First-principles data

TaC, (11-20)-cut slab, ca. 11 Å thick, outermost carbon exchanged for phosphorus | r2SCAN+SOC | vacuum work function 4.4 eV
(010)-oriented ordered Ta0.5Nb0.5As0.5P0.5 surface (space group Imm2, orthorhombic), film 6.8 angstroms in thickness | rev-vdW-DF2 (remark: doubtful: it includes the strain energy of another functional's geometry) | surface formation energy 2.7 J/m²
3R-WS2, two-dimensional (2D) nanosheet, layer count 2 | HSE06@PBE | calculated E_gap 1.9 eV [experiment: WS2 (R3m): band gap 2.38 eV (nanostructure, 1 layer, 295 K, scanning tunnelling spectroscopy)]
CoSb2Te4 (space group R-3m, rhombohedral) | optB88-vdW (remark: doubtful: it includes the strain energy of another functional's geometry) | formation enthalpy 0.1 eV atom⁻¹
(110)-oriented B3 AlAs surface, film 12.2 angstroms in thickness | HSE06@PBE | electron affinity χ 4.0 eV [experiment: AlAs (F-43m): electron affinity 3.5 eV (approximate value)]
Na6Cl5Br (space group C2/m, monoclinic) | hybrid DFT (HSE06) | calculated largest eigenvalue gap in the neighborhood of the Fermi level 5.885 eV | calculated E_LUMO − E_HOMO 5.885 eV
ordered W0.5Mo0.5Se1.5Te0.5 (space group C2/m, monoclinic), two-dimensional (2D) nanosheet, 1-layer | r2SCAN+D3(BJ) | calculated E_gap 1.4 eV
ordered GaAs0.25P0.75 (space group P-43m, cubic) | HSE06@PBE | calculated E_gap 1.9 eV [experiment: GaAs0.25P0.75 (alloy, F-43m): band gap 2.12 eV (300 K, indirect, single-crystal epitaxial film, optical measurement)]
ordered SrSe0.75S0.25 (space group Pm-3m, cubic) | PET-OMat-S+D3(BJ) (machine-learned potential) | isotropic aggregate VS 2.626 km/s | Debye temperature from elastic constants 280.9 K
TiPt7Si8 (space group Pm, monoclinic), neutral Si monovacancy (V_Si) (site 2 of 8), periodic cell with 32 atoms | DFT (r2SCAN) | density of states N(E) averaged over approximately EF ± 0.4 eV 0.316 states/eV per atom
Sn4S3O5 (space group P1) | DFT (PBE) | average distance from S to its 3 nearest neighbors 2.545 angstrom
(001)-oriented B1 InN surface, film 4.7 angstroms in thickness | RPBE | surface formation energy 0.7 J/m²
AlInPO5 (space group P1, triclinic) | revPBE+D3(BJ) (remark: doubtful) | reciprocal of the direction-averaged inverse hole effective mass 6.025 m_0
(100)-oriented Fe2GaAs surface (space group P2_1, monoclinic), film 13.6 angstroms in thickness | DFT (LDA) (remark: doubtful) | density of states N(E) averaged over approximately EF ± 0.2 eV 1.394 states/eV per atom
(11-20)-oriented ordered Mg0.2Cd0.2Zn0.6S surface (space group R3m, rhombohedral), film 3.9 angstroms in thickness | revPBE+D3(BJ) | calculated E_gap 3.2 eV
Pt3PdSi4 (space group Pm, monoclinic), Ni replacing Pt (Ni_Pt) (site 2 of 3), 1/12 substitution | DFT (PBEsol) | substitution energy 0.3 eV